At the PBEsol level, Cu2MnSnTe4 in I-42m shows a volumetric mass density of 5.977 g/cm³, a mean nearest-neighbour distance of 2.594 angstrom, a unit-cell parameter a of 6.084 angstrom, a c of 12.18 angstrom and an avg. NN distance at the Te site (4 neighbors) of 2.640 angstrom. Experimentally, it has a = 6.049, c = 12.098 Å (tetragonal).

At the PBE+D3(BJ) level, ZrSSe in P3m1 shows a volumetric mass density of 4.851 g/cm³, a mean nearest-neighbour distance of 2.598 angstrom, a unit-cell parameter a of 3.685 angstrom, a c of 5.886 angstrom and an avg. NN distance at the Zr site (6 neighbors) of 2.622 angstrom.

At the r2SCAN level, AlLaO3 in Imma shows a volumetric mass density of 6.530 g/cm³, a mean nearest-neighbour distance of 2.020 angstrom, a unit-cell parameter a of 5.355 angstrom, a lattice constant b of 7.565 angstrom, a c of 5.370 angstrom and a shortest interatomic distance involving Al of 1.901 angstrom. Measurements on AlLaO3 (pseudocubic perovskite, R-3c) find a density of 6.51 g/cm³ (single crystal, 298 K).

At the PBEsol level, Al3As2P in Imm2 shows a volumetric mass density of 3.283 g/cm³, a mean nearest-neighbour distance of 2.401 angstrom, a unit-cell parameter a of 3.970 angstrom, a lattice constant b of 11.90 angstrom, a c of 5.605 angstrom and an avg. NN distance at the Al site (4 neighbors) of 2.430 angstrom.

At the PBEsol level, rutile HfO2 in P42/mnm shows a volumetric mass density of 9.455 g/cm³, a mean nearest-neighbour distance of 2.075 angstrom, a unit-cell parameter a of 4.807 angstrom, a c of 3.199 angstrom and a shortest interatomic distance involving Hf of 2.075 angstrom. Measurements on HfO2 (tetragonal, P42/nmc) find a density of 10 g/cm³.

According to PBEsol, S5Ta2 in Pmmn has a volumetric mass density of 4.646 g/cm³, a mean nearest-neighbour distance of 2.256 angstrom, a unit-cell parameter a of 4.573 angstrom, a lattice constant b of 14.57 angstrom, a c of 5.601 angstrom and an average distance from the S site to its first coordination shell of 2.552 angstrom.

According to PBE, O6SnSrTi2 in R32 has a volumetric mass density of 5.418 g/cm³, a mean nearest-neighbour distance of 2.099 angstrom, a unit-cell parameter a of 5.575 angstrom, a c of 13.60 angstrom and an avg. NN distance at the Sn site (3 neighbors) of 2.566 angstrom.

According to PBE, hcp Ag has a volumetric mass density of 10.04 g/cm³, a mean nearest-neighbour distance of 2.916 angstrom, a unit-cell parameter a of 2.916 angstrom, a c of 4.845 angstrom and an avg. NN distance at the Ag site (12 neighbors) of 2.933 angstrom. Measurements on Ag (P63/mmc) find a = 2.93, c = 4.79 Å (diffraction). Measurements on Ag (phase not stated) find a density of 10.5 g/cm³ (293 K, cubic).

At the PBEsol level, Ba2O6RuSc in Fm-3m shows a volumetric mass density of 6.433 g/cm³, a mean nearest-neighbour distance of 2.154 angstrom, a unit-cell parameter a of 8.110 angstrom and an avg. NN distance at the Sc site (6 neighbors) of 2.097 angstrom. In the lab, it shows a = 8.121 Å (powder, combined neutron and synchrotron X-ray Rietveld refinement).

At the PBEsol level, GdLaNi4 in F-43m shows a volumetric mass density of 9.612 g/cm³, a mean nearest-neighbour distance of 2.669 angstrom, a unit-cell parameter a of 7.159 angstrom and an avg. NN distance at the Ni site (6 neighbors) of 2.531 angstrom.

According to PBEsol, double perovskite Ba2O6ScTa in Fm-3m has a volumetric mass density of 7.214 g/cm³, a mean nearest-neighbour distance of 2.183 angstrom, a unit-cell parameter a of 8.190 angstrom and an avg. NN distance at the Sc site (6 neighbors) of 2.104 angstrom. In experiments on Ba2O6ScTa (Fm-3m), a = 8.231 Å (X-ray powder diffraction).

According to r2SCAN, ordered Cd0.5Zn0.5Si2O5 in Amm2 has a volumetric mass density of 4.650 g/cm³, a mean nearest-neighbour distance of 1.737 angstrom, a unit-cell parameter a of 9.970 angstrom, a lattice constant b of 3.087 angstrom, a c of 10.44 angstrom and an avg. NN distance at the Si site (6 neighbors) of 1.888 angstrom.